First-principles data

compound	symmetry	system	functional	remark	formation energy [eV atom⁻¹]	expt.
Hf<sub>3</sub>Se<sub>6</sub>SnTe<sub>2</sub>	Cm, no. 8	-	r2SCAN+D3(BJ)+SOC	doubtful: it includes the strain energy of another functional's geometry	-1.12	-
BaIrPdO6	P312	-	MACE-MPA-0 (machine-learned potential)	-	-1.28	-
La3Bi2Te	P-3m1	-	HSE06	doubtful: it includes the strain energy of another functional's geometry	-1.50	-
Cl<sub>6</sub>GeNa<sub>2</sub>Pb	R3, no. 146	-	PBEsol	-	-1.33	-
Cd<sub>2</sub>SeTe	P4/nmm, no. 129	-	PET-MAD-S 1.6 (machine-learned potential)	-	-0.52	-
SrPb4SeS4	Imm2	-	LDA	doubtful: it includes the strain energy of another functional's geometry	-1.07	-
MoTa<sub>2</sub>Ti<sub>6</sub>	P-3, no. 147	-	SevenNet-l3i5 (machine-learned potential)	doubtful	-0.04	-
Co<sub>3</sub>Fe<sub>3</sub>Ni	I4mm, no. 107	-	r²SCAN	-	-0.03	-
F<sub>2</sub>OPt	Pca2<sub>1</sub>, no. 29	2D sheet, number of layers: 1	GAM	doubtful: it includes the strain energy of another functional's geometry	-0.79	-
V<sub>7</sub>W<sub>6</sub>	R-3m, no. 166	-	PET-OMat-S (machine-learned potential)	-	0.00	-
Ag<sub>2</sub>In<sub>4</sub>LaPd	R-3m, no. 166	-	MACE-MPA-0 (machine-learned potential)	-	-0.33	-
Ag<sub>3</sub>Cu<sub>3</sub>Sb<sub>2</sub>Sn<sub>2</sub>	Pm, no. 6	-	PBEsol	-	0.07	-
lithium sulfide (Li<sub>2</sub>S)	P6<sub>3</sub>/mmc, no. 194	-	LAK	doubtful: it includes the strain energy of another functional's geometry	-1.35	Li2S (Fm-3m): formation enthalpy -441.4 kJ/mol (298 K)
Y3Cu2In3	P-62m	-	HSE06	doubtful: it includes the strain energy of another functional's geometry	-0.49	-
CdHgMg<sub>4</sub>S<sub>4</sub>Se<sub>2</sub>	Pm, no. 6	-	PET-OMAD-S (machine-learned potential)	-	-1.04	-
InO<sub>3</sub>Sb	R-3, no. 148	2D sheet, number of layers: 1	HSE06+D3(BJ)	doubtful: it includes the strain energy of another functional's geometry	-1.41	-
In<sub>3</sub>Lu<sub>2</sub>Ni<sub>3</sub>Y	Amm2, no. 38	-	PBEsol	-	-0.53	-
Cu<sub>4</sub>RhZn<sub>5</sub>	P4/mmm, no. 123	-	MACE-MPA-0 (machine-learned potential)	-	-0.17	-
Ag<sub>2</sub>CaLi<sub>2</sub>P<sub>2</sub>	R-3m, no. 166	-	r²SCAN	-	-0.70	-
YLuH2O2S2	Pm	-	r²SCAN	-	-2.27	-
Ga<sub>6</sub>PdRu<sub>5</sub>	Immm, no. 71	-	r2SCAN+rVV10+SOC	doubtful: it includes the strain energy of another functional's geometry	-0.42	-
Al<sub>4</sub>AsP<sub>3</sub>	Pm-3m, no. 221	-	SevenNet-0 (machine-learned potential)	-	-0.37	-
CoCuLuP<sub>2</sub>	I-4m2, no. 119	-	MACE-MPA-0 (machine-learned potential)	-	-0.77	-
Al<sub>2</sub>C<sub>3</sub>N<sub>3</sub>Ti<sub>8</sub>	P-3m1, no. 164	-	HSE06	-	-1.26	-
Ba3SrIr2O8	Amm2	-	SevenNet-l3i5 (machine-learned potential)	-	-1.87	-
K2AuI2Br3	P1	-	LDA	doubtful: it includes the strain energy of another functional's geometry	-1.14	-
Al<sub>10</sub>Co<sub>3</sub>NiTi<sub>2</sub>	Amm2, no. 38	-	r²SCAN	-	-0.51	-
CrHfS<sub>2</sub>Te<sub>2</sub>	P2/m, no. 10	-	LDA	doubtful: it includes the strain energy of another functional's geometry	-0.74	-
Hf<sub>8</sub>Si	I4/mmm, no. 139	-	r²SCAN	-	-0.09	-
Ti2Nb3N5	I4/mmm	-	BEEF-vdW	doubtful: it includes the strain energy of another functional's geometry	-1.22	-
NbS<sub>6</sub>V	P-1, no. 2	-	rev-vdW-DF2	-	-0.88	-
BaBrI	P-62m	-	AM05	-	-2.33	-